Calculated properties

According to AM05, cubic perovskite BaPaO3 has a net spin moment of 0.2 Bohr magnetons per atom.

At the rev-vdW-DF2 level, HgCdSe2 (space group P3m1, No. 156) (at 3 GPa) shows a lowest q = 0 optical phonon frequency ν_opt (minus sign if imaginary) of 13.95 cm-1.

At the PET-OMat-S (machine-learned potential) level, VTaNbC3 (space group C2/m, No. 12) (C2/m order with 67% unlike pairs) shows a B0 of 290 GPa.

According to rigid-ion Morse (force field), BaSrTiZrO6 (space group F-43m, No. 216) (-0.8% biaxial strain in the (001) plane) has an E_strained − E_unstrained of 1.622 meV/atom and an average in-plane stress (σxx + σyy)/2 (tensile > 0) of -2.458 GPa.

According to PBE, CuAlO2 (space group P4mm) has a mean Fermi speed of 1.684 10⁵ m/s.

At the PBEsol0 level, aluminum nitride (AlN) shows a theoretical direct gap Eg,dir of 6.065 eV. In the lab, it shows a band gap of 6.2 eV (wurtzite, 298 K).

At the PBE level, RbZrFeAs2 (space group I-4m2, No. 119) (spins alternating (110) planes) (remark: doubtful) shows a density of states within about 0.4 eV of the Fermi energy of 0.693 states/eV per atom.

At the PBE level, ZnGePSb (space group Pmm2) shows a heat of formation of 0.0 eV atom⁻¹.

According to SCAN, hafnium germanate (HfGeO4) (space group Cmmm, No. 65) has a directionally averaged hole effective mass (harmonic mean) of 1.664 m_e.

At the SevenNet-l3i5 (machine-learned potential) level, lithium tantalate (LiTaO3) (space group P4/mbm, No. 127) shows a V/N of 12 Å^3/atom. In experiments on LiTaO3 (R3c), the volume is 10.56 Å³/atom (diffraction).

At the WC level, α-Sn (space group Fd-3m) (remark: without LO-TO splitting) shows a top zone-centre optical mode of 184 cm-1. Experiment gives Sn (diamond cubic (alpha-Sn), Fd-3m) a highest zone-centre phonon of 198 cm⁻¹ (film, 300 K, Raman spectroscopy).

According to rigid-ion Morse (force field), magnesium oxide (MgO) (space group P42/mnm, No. 136) has a V/N of 13 Å^3/atom. Experiment gives MgO (Fm-3m) a volume of 9.35 Å³/atom (300 K, diffraction).

At the r2SCAN level, Zr2InS3 (space group P-3m1, No. 164) (at 1 GPa) shows a density of states within about 0.2 eV of the Fermi energy of 0.444 states/eV per atom.

According to r2SCAN, Rb2PtGe2 (space group P-3m1, No. 164) has a crystal density of 4.041 g cm⁻³, an average nearest-neighbor distance of 2.762 Å, a lattice parameter along the a axis of 5.970 Å, a length of lattice vector c of 6.807 Å and a mean first-shell distance ⟨R⟩ for the Ge site of 2.181 Å.

According to GFN1-xTB (tight binding), WS2 (space group P63/mmc) (+0.5% biaxial strain in the (0001) plane) has an E_strained − E_unstrained of 0.625 meV/atom and an average in-plane stress (σxx + σyy)/2 (tensile > 0) of 1.158 GPa.

At the PBE level, Sr2ZnMoO6 (space group Fm-3m) (at 2.5 GPa) shows a theoretical direct gap Eg,dir of 2.357 eV.

At the r2SCAN level, B2 TiRu (space group Pm-3m) (at 3 GPa) shows a density of states within about 0.2 eV of the Fermi energy of 0.227 states/eV per atom and a mean Fermi speed of 7.545 10⁵ m/s.

According to PBEsol, AgPb3 (space group I4/mmm, No. 139) (-0.75% biaxial strain in the (100) plane) has a density of states within about 0.2 eV of the Fermi energy of 0.418 states/eV per atom, a mean Fermi speed of 9.892 10⁵ m/s, an E_strained − E_unstrained of 0.282 meV/atom and an average in-plane stress (σxx + σyy)/2 (tensile > 0) of -0.178 GPa.

According to PBE, EuNi2As2 (space group I4/mmm, No. 139) (remark: doubtful) has a density of states within about 0.2 eV of the Fermi energy of 0.944 states/eV per atom and a spin polarization near the Fermi level of 47.51 %.

According to PBEsol, α-quartz SiO2 (space group P3221) (at 1.5 GPa) has a theoretical Eg of 5.8 eV. As measured, SiO2 (quartz, P3121) at ambient pressure has a band gap of 9.0 eV (approximate).

According to PBE, Lu4NiP (space group P4/mcc, No. 124) has a highest spin magnetic moment among all atomic sites of 0.000 Bohr magnetons.

At the MACE-MPA-0+D3(BJ) (machine-learned potential) level, AgCuAl2Se4 (space group I-4, No. 82) (remark: without LO-TO splitting) shows a top zone-centre optical mode of 359 cm-1.

At the WC level, MgZnO2 (space group P3m1, No. 156) (+1.2% uniaxial strain along [0001]) shows a theoretical direct gap Eg,dir of 1.611 eV. Measurements on MgZnO2 (alloy, P63mc) find a band gap of 4.5 eV (film).

According to PBEsol, Cs2SrV4O12 (space group P4/mmm, No. 123) (at 6 GPa) (remark: without LO-TO splitting) has a top zone-centre optical mode of 1039 cm-1.

At the PET-MAD-S 1.6+D3(BJ) (machine-learned potential) level, YSc2InN4 (space group P2/m, No. 10) shows a V/N of 12 Å^3/atom.

According to GW (G₀W₀@LDA), cubic zirconia (at 3 GPa) has a theoretical Eg of 5.1 eV. When ZrO2 (cubic fluorite, Fm-3m) at ambient pressure is measured, the band gap is 5.8 eV (indirect).

According to MS2, InGaN2 (space group R3m, No. 160) has a theoretical Eg of 0.2 eV. Measurements on In0.5Ga0.5N (alloy, wurtzite, P63mc) find a band gap of 1.75 eV (film, 295 K, optical absorption).

At the PBEsol level, Pt3Ni5Ge3Si5 (space group Pm, No. 6) (+0.5% biaxial strain in the (001) plane) shows a lattice parameter along the a axis of 5.362 Å, a unit-cell parameter b of 3.495 Å, a length of lattice vector c of 11.60 Å, a crystal density of 9.447 g cm⁻³, an average nearest-neighbor distance of 2.344 Å and a shortest Ni–neighbor distance in the first coordination shell of 2.240 Å.

At the PBE level, zirconium(IV) nitride (Zr3N4) (space group I-43d, No. 220) shows a V/N of 16 Å^3/atom.

According to PBEsol, CoCuGeSi (space group Pmc21, No. 26) has a lattice parameter along the a axis of 3.409 Å, a unit-cell parameter b of 5.731 Å, a length of lattice vector c of 5.292 Å, a crystal density of 7.171 g cm⁻³, an average nearest-neighbor distance of 2.307 Å and a shortest Ge–neighbor distance in the first coordination shell of 2.334 Å.

At the PET-OMat-S (machine-learned potential) level, TaGa3 (space group I4/mmm, No. 139) shows a V/N of 16 Å^3/atom. When TaGa3 (I4/mmm) is measured, the volume is 16.05 Å³/atom (diffraction).

According to GFN1-xTB (tight binding), zinc-blende aluminum phosphide (+2.4% biaxial strain in the (110) plane) has a lowest q = 0 optical phonon frequency ν_opt (minus sign if imaginary) of 335.3 cm-1.